DFT results

According to SCAN, PbZrO2Se (space group P4/mmm) has a calculated bandgap of 1.17 eV.

According to PBE+D3(BJ), TaPI (space group P-6m2) (5% unlike-species pairs, P-6m2 ordering) has a formation energy from the elements of -0.26 eV per atom.

According to PET-OMAD-S (machine-learned potential), Zn2SSe (space group Pmn21) (+1.6% biaxial strain in the (010) plane, other dimensions held) has an E(ε) − E(0) of 5.142 meV/atom and an average in-plane normal stress (+ tensile, − compressive) of 2.397 GPa.

According to revPBE+D3(BJ), BCT-ZnO (biaxial ε∥ = +3%, (001) plane) (remark: doubtful) has a static k value of 9.9. As measured, ZnO (wurtzite, P63mc) has a static permittivity of 8.2 (clamped (constant strain), infrared reflectivity).

At the SevenNet-l3i5 (machine-learned potential) level, a sheet of HfTeSe2 shows a formation energy from the elements of -0.92 eV per atom.

At the PET-OMat-S (machine-learned potential) level, Y2InAlN4 (space group P3m1) shows a formation energy from the elements of -1.00 eV per atom.

At the DFT (PBEsol) level, Pt8Ge3Si5 (space group Pm) shows a lattice parameter a of 5.664 angstrom, a b-axis lattice constant of 3.625 angstrom, a unit cell dimension c of 12.02 angstrom, a crystal density of 12.92 g cm⁻³, a mean nearest-neighbor separation of 2.445 angstrom and an angle between the a and c axes of the conventional cell of 90.07 °.

At the PBE+D3(BJ) level, 1T-TiSe2 (space group P-3m1) (biaxial ε∥ = +1%, (0001) plane) shows an εzz (z normal to the (0001) plane) of -0.504 %.

At the revTPSS level, In2Ga3As5 (space group I-4m2) (uniaxially strained by +0.75% along [110]) (remark: doubtful: the gap is so narrow that the bands may be crossed or inverted) shows a calculated bandgap of 0.13 eV. In experiments on Ga0.6In0.4As (alloy, F-43m), the band gap is 0.9 eV (polycrystal, direct, n-type, extrapolated to 0 K, optical absorption).

According to AM05, AlNbO4 (space group Pnc2) (biaxial ε∥ = -2.25%, (100) plane) has a lowest optical phonon frequency at Γ (imaginary shown as negative) of 133.6 cm-1.

According to hybrid DFT (HSE06), alpha-quartz SiO2 (space group P3221) (-3% uniaxial strain along [1-100]) has a calculated Eg^dir of 7.885 eV. In experiments on unstrained SiO2 (P42/mnm), the optical gap is 8.75 eV (single crystal, 290 K, optical absorption threshold).

At the DFT (PBE) level, WTi2VO8 (space group C2/m) (biaxial ε∥ = +0.5%, (010) plane) shows a DOS near EF (about ±0.4 eV) of 0.465 states/eV per atom, a spin polarization ratio near the Fermi energy of 50.92 %, a largest local spin magnetic moment μ_spin of 1.769 μ_B, an E(ε) − E(0) of 0.517 meV/atom and an average in-plane normal stress (+ tensile, − compressive) of 1.801 GPa.

According to DFT (r2SCAN), TlAsF6 (space group R-3) has a crystal density of 5.388 g cm⁻³, a mean nearest-neighbor separation of 1.896 angstrom, a lattice parameter a of 7.471 angstrom, a unit cell dimension c of 7.524 angstrom and a ⟨dNN⟩ (Tl site, 12-fold coordination) of 3.031 angstrom. Measurements on TlAsF6 (R-3) find a = 7.55 Å (powder XRD).

According to DFT-LDA, InNbO4 (space group C2/m) has a calculated Eg^dir of 3.699 eV.

At the r2SCAN+SOC level, In4N2PSb (space group Cm) (biaxial ε∥ = +2%, (001) plane) shows a DOS near EF (about ±0.2 eV) of 0.197 states/eV per atom.

At the DFT-LDA level, Pt3Ga2Sn2 (space group Cm) (remark: doubtful: it includes the strain energy of another functional's geometry) shows a formation energy from the elements of -0.47 eV per atom.